La6PbSn (P4/mmm) was studied in r²SCAN, where its D(E) averaged from about 0.2 eV below to about 0.2 eV above E_F equals 1.327 states/eV per atom.
InGa3Se3S (P3m1) was studied in DFT-LDA, where its electron effective mass equals 0.11 mₑ.
Within GGA-PBEsol, L12 Pt3Ga (Pm-3m) is found to have an average volume per atom of 14.7 A^3/atom. When Pt3Ga (P4/mbm) is measured, the volume is 14.76 Å³/atom (diffraction).
Within GGA-PBE, TaNbW2O8 (Cmmm) is found to have a calculated bandgap energy of 0.00 eV.
Within GGA-PBEsol, SrGa2HfO6 (Imm2) is found to have a calculated bandgap energy of 3.09 eV.
Within GGA-PBE, InGaTe2 (I222) ((100) in-plane biaxial strain of +2%, no out-of-plane cell relaxation) is found to have an average nearest-neighbour interatomic distance of 2.912 Å, a shortest In–neighbor distance in the first coordination shell of 2.846 Å and a maximum first-shell In–neighbour separation r_max of 3.646 Å.
TaW3 (P2/m) was studied in SevenNet-0 (machine-learned potential), where its lowest Γ-point phonon frequency excluding acoustic modes (imaginary reported as negative) equals 71.80 cm^-1.
cubic spinel V2AlO4 was studied in GGA-PBE, where its average volume per atom equals 9.9 A^3/atom. When it is measured, the volume is 9.82 Å³/atom (diffraction).
In2GaAlO6 (P-6m2) (uniaxially strained by +0.8% along [0001]) was studied in GGA-PBEsol, where its average volume per atom equals 11.3 A^3/atom.
Within GGA-PBEsol, V2SnGe (Pmmm) is found to have a D(E) averaged from about 0.2 eV below to about 0.2 eV above E_F of 0.834 states/eV per atom and an average Fermi velocity of 3.570 10⁵ m/s.
NaSnP (P63mc) (under biaxial strain of +2% in the (10-10) plane) was studied in RPBE, where its directionally averaged hole effective mass (harmonic mean) equals 0.474 mₑ, its strain energy E_s equals 4.025 meV per atom and its mean in-plane stress (negative in compression) equals 1.076 GPa.
Within r²SCAN+rVV10, GaAlSb2 (P-4m2) is found to have an elastic stiffness constant C33 of 87.79 GPa, an elastic stiffness constant C44 of 42.23 GPa, a polycrystalline Poisson's ratio ν (Hill average) of 0.254, a H_V (empirical estimate) of 5.040 GPa, a longitudinal sound velocity v_l (polycrystalline) of 4.544 km/s and a transverse wave speed c_T in a polycrystalline solid of 2.610 km/s. In experiments on Al0.5Ga0.5Sb (alloy, F-43m), the Knoop hardness is 335 kgf/mm² (polycrystal).